C7H8MnN4O3 (P-1): theory against experiment

### Volume
| source | value | notes |
|---|---|---|
| r2SCAN+rVV10 | 9.31 Å³/atom | calculated |
| experiment | 9.91 Å³/atom | 293 K, diffraction |